{"formula": "Fe4MnCoPt4Ni2", "sg": "P4mm", "case": "1 + 1 superlattice", "xc": "r2SCAN meta-GGA", "DOS near EF (about ±0.4 eV) [states/eV per atom]": 0.695, "spin polarisation of the electronic states near the Fermi level [%]": -58.71, "largest single-site spin moment (m_max) [μ_B]": 3.854}
{"formula": "LiPdAu", "sg": "P-4m2", "case": "2 + 2 superlattice", "xc": "rSCAN", "DOS near EF (about ±0.4 eV) [states/eV per atom]": 0.385}
{"formula": "IrRhSi2", "sg": "P21/m", "case": "1 + 1 superlattice", "xc": "DFT (PBEsol)", "DOS near EF (about ±0.4 eV) [states/eV per atom]": 0.330}
{"formula": "K2FeRuO6", "sg": "Fm-3m", "case": "1 + 1 superlattice", "xc": "LDA (VWN)", "DOS near EF (about ±0.4 eV) [states/eV per atom]": 0.516, "spin polarisation of the electronic states near the Fermi level [%]": 12.56, "largest single-site spin moment (m_max) [μ_B]": 3.318}
{"formula": "AgAuIn4", "sg": "P4/nbm", "case": "1 + 1 superlattice", "xc": "r²SCAN-L", "remark": "doubtful", "DOS near EF (about ±0.4 eV) [states/eV per atom]": 0.353}
{"formula": "Ta3Zn", "sg": "Pm-3n", "xc": "MS-B86bl", "DOS near EF (about ±0.4 eV) [states/eV per atom]": 1.210}
{"formula": "TiCu2Al", "sg": "P4/mmm", "xc": "WC", "DOS near EF (about ±0.4 eV) [states/eV per atom]": 0.610, "spin polarisation of the electronic states near the Fermi level [%]": 3.78, "largest single-site spin moment (m_max) [μ_B]": 0.539}
{"formula": "TiTaRuNi3", "sg": "R3m", "xc": "r2SCAN meta-GGA", "DOS near EF (about ±0.4 eV) [states/eV per atom]": 1.152}
{"formula": "Mn2FeIr2CoAlGa", "sg": "Pmm2", "case": "1 + 1 superlattice", "xc": "DFT (PBEsol)", "DOS near EF (about ±0.4 eV) [states/eV per atom]": 0.672, "spin polarisation of the electronic states near the Fermi level [%]": 81.14, "largest single-site spin moment (m_max) [μ_B]": 2.903}
{"formula": "Ta3W3Au2", "sg": "R32", "case": "1 + 1 superlattice", "xc": "HSE06 hybrid DFT", "DOS near EF (about ±0.4 eV) [states/eV per atom]": 0.809}
{"formula": "WPtAl", "sg": "P4/nmm", "xc": "DFT-LDA", "DOS near EF (about ±0.4 eV) [states/eV per atom]": 0.460}
{"formula": "FeCo2Si", "sg": "Fm-3m", "observed": "ordered moment 2.6 μB (L2_1 full Heusler, for Fe, 300 K, XMCD at L2)", "xc": "HSE06 hybrid DFT", "DOS near EF (about ±0.4 eV) [states/eV per atom]": 0.111, "spin polarisation of the electronic states near the Fermi level [%]": 99.94, "largest single-site spin moment (m_max) [μ_B]": 3.297}
{"formula": "Co2AgSn", "sg": "P4/mmm", "xc": "HSE06 hybrid DFT", "DOS near EF (about ±0.4 eV) [states/eV per atom]": 0.343, "spin polarisation of the electronic states near the Fermi level [%]": -30.40, "largest single-site spin moment (m_max) [μ_B]": 1.674}
{"formula": "AlB2-type LuB2", "sg": "P6/mmm", "xc": "MVS", "DOS near EF (about ±0.4 eV) [states/eV per atom]": 0.247}
{"formula": "Mn4Fe2Pb3Ge3", "sg": "Pmmm", "case": "1 + 1 superlattice", "xc": "DFT (PBEsol)", "DOS near EF (about ±0.4 eV) [states/eV per atom]": 0.584, "spin polarisation of the electronic states near the Fermi level [%]": -15.28, "largest single-site spin moment (m_max) [μ_B]": 2.124}
{"formula": "CdHgSeS", "sg": "R-3m", "case": "2 + 2 superlattice", "xc": "DFT (PBEsol)", "DOS near EF (about ±0.4 eV) [states/eV per atom]": 0.378}
{"formula": "Sr3Ca3Sn2O", "sg": "P-3m1", "case": "2 + 2 superlattice", "xc": "optB86b-vdW", "remark": "doubtful: the average over energy may be far from the value at the Fermi level itself, and can even change the other way", "DOS near EF (about ±0.4 eV) [states/eV per atom]": 0.303}
{"formula": "LaScAl4", "sg": "F-43m", "case": "1 + 1 superlattice", "xc": "DFT (PBEsol)", "DOS near EF (about ±0.4 eV) [states/eV per atom]": 0.617, "Hill shear modulus [GPa]": 44.12, "VRH-averaged elastic modulus E [GPa]": 111.4, "Poisson's ratio from the Hill-averaged bulk and shear moduli": 0.262, "longitudinal wave speed cL in a polycrystal [km/s]": 5.824, "polycrystalline shear wave velocity [km/s]": 3.306}
{"formula": "V6GaNi", "sg": "P-4m2", "case": "2 + 2 superlattice", "xc": "r2SCAN meta-GGA", "DOS near EF (about ±0.4 eV) [states/eV per atom]": 1.192}
{"formula": "Zr4SiGe", "sg": "P4/nbm", "case": "1 + 1 superlattice", "xc": "BLYP", "DOS near EF (about ±0.4 eV) [states/eV per atom]": 0.591}
{"formula": "TiIr2Cu", "sg": "P4/mmm", "xc": "DFT (PBEsol)", "remark": "doubtful: the average over energy may be far from the value at the Fermi level itself, and can even change the other way", "DOS near EF (about ±0.4 eV) [states/eV per atom]": 0.706}
{"formula": "ZrTiMn2Co2", "sg": "Imm2", "case": "1 + 1 superlattice", "xc": "WC", "DOS near EF (about ±0.4 eV) [states/eV per atom]": 1.220, "spin polarisation of the electronic states near the Fermi level [%]": -5.06, "largest single-site spin moment (m_max) [μ_B]": 0.734}
{"formula": "FeB-type TiSi", "sg": "Pnma", "xc": "MS-B86bl", "DOS near EF (about ±0.4 eV) [states/eV per atom]": 0.383}
{"formula": "MgFePdPt", "sg": "Pmmm", "case": "1 + 1 superlattice", "xc": "TPSS", "DOS near EF (about ±0.4 eV) [states/eV per atom]": 0.556, "spin polarisation of the electronic states near the Fermi level [%]": -58.84, "largest single-site spin moment (m_max) [μ_B]": 3.208}